DFT results

At the r2SCAN level, ZnSbInS4 in Imma shows a lowest Γ-point phonon frequency excluding acoustic modes (imaginary reported as negative) of 19.91 cm-1, a mean κ_lat (T = 300 K) of 1.575 W m-1 K-1 and an average κL at 300 K (isotopically pure) of 1.577 W m-1 K-1.

At the r2SCAN level, Ga2SeTe2 in Imm2 (+3% biaxial strain in the (001) plane) shows a unit cell dimension a of 4.271 Å, a unit cell dimension b of 12.58 Å, a unit-cell edge length c of 5.812 Å, a D_calc of 5.035 g/cm3, a mean nearest-neighbour (NN) spacing of 2.487 Å and a minimum first-shell distance around Te of 2.665 Å.

According to PBEsol, Pt4Al3GaGe4 in P-43m has an incompressibility of 136 GPa.

According to PBEsol, YZrNb2Ge2 in P4mm has a ΔHf of -0.7 eV per atom.

At the HSE06 level, KYIn2Br6 in R3 (remark: doubtful) shows an electron effective mass m* of 1.09 m₀.

At the r²SCAN+D3(BJ) level, MgAl2Se4 in I-42m shows an electron effective mass m* of 0.22 m₀.

According to PBEsol, CaTi2O4-type MgAl2O4 has a relative energy E_rel (reference: Fd-3m structure) of 86.54 meV/atom.

At the HSE06 level, Sc2ZrZn in P4/mmm (remark: without LO-TO splitting) shows a highest Γ-point phonon frequency of 197 cm-1.

According to HSE06, MgCuAl4 in C2/m has a density of electronic states g(E) within roughly 0.2 eV on either side of the Fermi level of 0.284 states/eV per atom.

At the r2SCAN level, NbCu5 in F-43m (at 6 GPa) shows a lowest Γ-point phonon frequency excluding acoustic modes (imaginary reported as negative) of 90.59 cm-1.

At the PBEsol level, CaGa2O4 in P21/m (on the lattice of CaAl2O4) shows a static k value of 11. In the lab, unstrained CaGa2O4 (phase not stated) shows a static permittivity of 10.6 (ceramic, microwave frequency, sintered at 1275 C).

According to optPBE-vdW, fergusonite LaNbO4 in C2/c (remark: doubtful) has a mean atomic volume of 14 Å³ per atom. In experiments on it, the volume is 13.95 Å³/atom (diffraction).

At the G0W0+BSE level, CaMnF6 in R-3m shows an Eb^exc of the direct-exciton ground state of 4.538 eV, an energy of the first bright exciton of 6.223 eV and a n_BSE(589 nm) of 1.585.

According to r²SCAN+D3(BJ), HfSnPtSe6 in R3 (+2.4% biaxial strain in the (0001) plane) (remark: without LO-TO splitting) has a highest Γ-point phonon frequency of 220 cm-1.

According to r2SCAN, W2Cu3Zn in P4/mmm (on the lattice of W2Ir3Zn) has a phonon-limited basal-plane resistivity at 300 K of 15.02 μΩ-cm, a phonon contribution to the c-axis resistivity at 300 K of 39.52 μΩ-cm, an e-ph coupling constant of 0.545 and a mean free path of electrons at 300 K of 7.561 nm.

According to DD-RSH-CAM, InAl3Te4 in P63mc has a computed minimum direct band gap of 2.114 eV.

At the OFR2 level, ScGaAlN3 in P3m1 (+0.5% uniaxial strain along [1-100]) shows a mean atomic volume of 10 Å³ per atom.

According to HSEsol, ScVO4 in P2/c (at 3 GPa) has a computed band gap of 3.3 eV. In experiments on ScVO4 (I41/amd) at ambient pressure, the optical gap is 3.49 eV (77 K, lowest band of the luminescence excitation spectrum).

According to HSE06, LiMgHgP in F-43m has a ΔHf of -0.3 eV per atom.

According to r2SCAN, Ta4Mo5 in P-3m1 has a ρ(300 K) of 5 μΩ-cm.

According to PBEsol, MgHg2Zn2Te5 in R3m (remark: doubtful: the gap is so narrow that the bands may be inverted) has a hole effective mass (harmonic mean over directions) of 0.069 m₀.

According to r2SCAN, VTa2Mo in P4/mmm has a phonon-limited basal-plane resistivity at 300 K of 15.36 μΩ-cm, a phonon contribution to the c-axis resistivity at 300 K of 15.68 μΩ-cm, an e-ph coupling constant of 0.824 and a mean free path of electrons at 300 K of 3.937 nm.

According to PBEsol, V2PdN in R3m has a density of electronic states g(E) within roughly 0.2 eV on either side of the Fermi level of 0.666 states/eV per atom, an average electron speed at the Fermi level of 3.105 10⁵ m/s, a Voigt–Reuss–Hill shear modulus of 103.5 GPa, a VRH Young's modulus of 271.0 GPa, an elastic stiffness c11 of 396.6 GPa and an elastic stiffness c12 of 133.5 GPa.

According to PET-MAD-S 1.6+D3(BJ) (machine-learned potential), BaZnOSe in Cmcm has a mean atomic volume of 20 Å³ per atom.

According to PBEsol, In2Ga4AlP7 in Imm2 (-2% uniaxial strain along [100]) has a mean atomic volume of 21 Å³ per atom.

According to HSE06, Ta5Pb in Cmmm has a Debye temperature derived from elastic moduli of 273.4 K.

According to evGW0@r²SCAN, orthorhombic CdP2 has a computed band gap of 2.2 eV. As measured, CdP2 (phase not stated) has a band gap of 2.02 eV.

According to r2SCAN, NaBeAs in P63/mmc has a mean κ_lat (T = 300 K) of 12.58 W m-1 K-1, a lattice thermal conductivity perpendicular to the c axis at 300 K of 17.29 W m-1 K-1, a lattice thermal conductivity parallel to c (300 K) of 3.160 W m-1 K-1 and an average κL at 300 K (isotopically pure) of 12.58 W m-1 K-1.

According to SevenNet-l3i5+D3(BJ) (machine-learned potential), NbOFBr2 in C2 has a lowest Γ-point phonon frequency excluding acoustic modes (imaginary reported as negative) of 43.37 cm-1.

At the mBEEF level, LaInS2 in Amm2 shows a mean atomic volume of 24 Å³ per atom.

According to PET-OMAD-S (machine-learned potential), Pb3SnTe4 in R-3m has an incompressibility of 40 GPa.

At the HSE06 level, Sr2HfS4 in I4/mmm (on the lattice of Ba2HfS4) shows a computed minimum direct band gap of 1.878 eV and a median energy of optical transitions of 6.061 eV.